| compound | space group | case | method | remark | result | measured |
|---|---|---|---|---|---|---|
| Cs2Tl2BrCl5 | I4mm | - | HSE06@PBE | - | calculated lowest direct band-gap energy E_dir 2.024 eV | - |
| PtCoSe2 | R-3m, no. 166 | - | DFT-PBE | - | (ρλ)_ab 11.78 10⁻¹⁶ Ω m²; ρλ along the c-axis 14.44 10⁻¹⁶ Ω m² | - |
| Ba2ZrTiSe6 | P-3m1, no. 164 | P = 3 GPa | SevenNet-0 (machine-learned potential) | - | atomic volume 25.8 Å^3/atom | - |
| SnSi3C2Ge2 | P3m1, no. 156 | - | PBEsol+D3 | - | average DOS within approximately ±0.2 eV of the Fermi level 0.157 states/eV per atom | - |
| rhombohedral BaTiO3 | - | biaxial ε∥ = +1%, (0001) plane | DFT-PBE | - | E_strained − E_unstrained 1.991 meV per atom; average in-plane stress (σxx + σyy)/2 (tensile > 0) 2.609 GPa | - |
| Hf2TiCrN4 | P2/m, no. 10 | - | DFT-PBE | - | average DOS within approximately ±0.2 eV of the Fermi level 0.411 states/eV per atom; spin polarisation near the Fermi level -14.72 %; maximum spin magnetic moment on a single atom 1.542 Bohr magnetons | - |
| Ga2AlN3 | P63mc, no. 186 | - | HSE06@PBE | - | calculated lowest direct band-gap energy E_dir 3.829 eV | Ga2AlN3 (alloy, P63mc): band gap = 4.09 eV (film, photoluminescence peak) |
| CuScGaO4 | R3m, no. 160 | - | SevenNet-l3i5 (machine-learned potential) | - | formation energy per atom -2.01 eV per atom | - |
| TiWCo2 | P4/mmm, no. 123 | - | WC | - | average DOS within approximately ±0.2 eV of the Fermi level 0.988 states/eV per atom; average band velocity magnitude at EF 2.996 10⁵ m/s | - |
| MnSiN2 | Pna21, no. 33 | FM | DFT-HSE06 | - | calculated energy band gap 2.94 eV | MnSiN2 (Pna21): band gap = 3.5 eV (powder, diffuse reflectance) |
| MgSnO3 | Pm-3m | at 10 GPa | HSE06@PBE | - | calculated energy band gap 2.80 eV | MgSnO3 (phase not stated): optical gap = 3.38 eV (film, direct allowed, spray-deposited from 1:1 Mg:Sn solution, annealed at 500 C, Tauc plot) |
| AsTe | Fm-3m, no. 225 | uniaxial [111] strain of +2.4% | CHGNet 0.3.0 (machine-learned potential) | - | E_strained − E_unstrained 1.037 meV per atom; longitudinal stress in uniaxial tension (+) or compression (−) 0.566 GPa | - |
| NiPd | R-3m | - | DFT-PBEsol | - | net spin moment 0.52 Bohr magnetons per atom | - |
| TiTaGe2 | Cmmm, no. 65 | P = 5 GPa | DFT-PBEsol | - | average DOS within approximately ±0.2 eV of the Fermi level 0.545 states/eV per atom | - |
| Sn4PtS10 | P-3m1, no. 164 | - | PET-OMAD-S (machine-learned potential) | doubtful: it includes the strain energy of another functional's geometry | formation energy per atom -0.43 eV per atom | - |
| Sn2GeSi | Pm | - | MACE-MPA-0 (machine-learned potential) | without LO-TO splitting | highest optical phonon frequency at Γ 355 cm-1 | - |